Simulation summary

[vdW-DF2] rhombohedral Cd2Sn2ZnSe5 (R3m, No. 160), at 1.5 gigapascals: electronic density of states near the Fermi level (within about 0.2 eV) = 0.127 states/eV per atom
[r2SCAN-L] V2S3 (R-3c): electronic density of states near the Fermi level (within about 0.2 eV) = 0.708 states/eV per atom
[BLYP] tetragonal IrPtNi3Al5 (P4mm, No. 99): electronic density of states near the Fermi level (within about 0.2 eV) = 0.330 states/eV per atom
[DFT-PBEsol] tetragonal Ta2C (I4/mcm, No. 140), with the lattice vectors of Mn2C: electronic density of states near the Fermi level (within about 0.2 eV) = 0.254 states/eV per atom
[DFT-HSE06] hexagonal Mo4AuGeC2 (P-6m2, No. 187): electronic density of states near the Fermi level (within about 0.2 eV) = 0.397 states/eV per atom
[DFT-r2SCAN] tetragonal FeCoPd6 (P4/mmm, No. 123): electronic density of states near the Fermi level (within about 0.2 eV) = 0.720 states/eV per atom, spin polarization near EF = -51.68 %, largest atomic spin magnetic moment = 3.487 μB
[DFT-HSE06] rhombohedral W2Ru5 (R-3m, No. 166): electronic density of states near the Fermi level (within about 0.2 eV) = 0.850 states/eV per atom
[PBEsol+SOC] hexagonal Fe5Si (P-62m, No. 189), +1% biaxial strain parallel to (0001): electronic density of states near the Fermi level (within about 0.2 eV) = 1.158 states/eV per atom, largest atomic spin magnetic moment = 0.977 μB, largest orbital moment magnitude on any atom = 0.030 μB
[DFT-PBEsol] cubic Hf3ZrN4 (Pm-3m, No. 221): electronic density of states near the Fermi level (within about 0.2 eV) = 0.307 states/eV per atom, Voigt–Reuss–Hill shear modulus = 170.8 GPa, E_Hill = 427.6 GPa, elastic tensor component C11 = 649.2 GPa, elastic tensor component C12 = 106.7 GPa, elastic tensor component C44 = 124.1 GPa
[DFT-HSE06] tetragonal Hf3Ga2 (P4/mbm, No. 127): electronic density of states near the Fermi level (within about 0.2 eV) = 0.808 states/eV per atom
[DFT (LDA)] tetragonal PdTl6 (P4/mmm, No. 123), with the lattice vectors of PdIn6: electronic density of states near the Fermi level (within about 0.2 eV) = 0.507 states/eV per atom
[vdW-DF-cx] tetragonal ZrNbN (P4/nmm, No. 129): electronic density of states near the Fermi level (within about 0.2 eV) = 0.471 states/eV per atom
[OFR2] MnPt2Sb (I4/mmm): electronic density of states near the Fermi level (within about 0.2 eV) = 0.556 states/eV per atom, average band velocity magnitude at EF = 4.386 10⁵ m/s, spin polarization near EF = -10.39 %, largest atomic spin magnetic moment = 3.839 μB
[rVV10] trigonal CoPt2In3 (P-3m1, No. 164): electronic density of states near the Fermi level (within about 0.2 eV) = 0.556 states/eV per atom, spin polarization near EF = -34.64 %, largest atomic spin magnetic moment = 1.351 μB, MCA energy (positive for easy-axis anisotropy) = -0.018 meV atom⁻¹, MAE density (easy axis if positive) = -0.159 MJ/m³, orbital moment m_orb of the most strongly magnetic element = 0.080 μB
[DFT-PBEsol] cubic WAg (Pm-3m, No. 221), at 9 gigapascals: electronic density of states near the Fermi level (within about 0.2 eV) = 1.185 states/eV per atom, average band velocity magnitude at EF = 4.031 10⁵ m/s
[DFT (LDA)] L10 NiPt (P4/mmm, No. 123): electronic density of states near the Fermi level (within about 0.2 eV) = 1.857 states/eV per atom, average band velocity magnitude at EF = 2.906 10⁵ m/s, largest atomic spin magnetic moment = 0.001 μB, spin polarization near EF = -25.36 % [experiment: Ni0.5Pt0.5 (alloy, Fm-3m): ordered moment 0.28 μB (for Ni, magnetic diffuse neutron scattering)]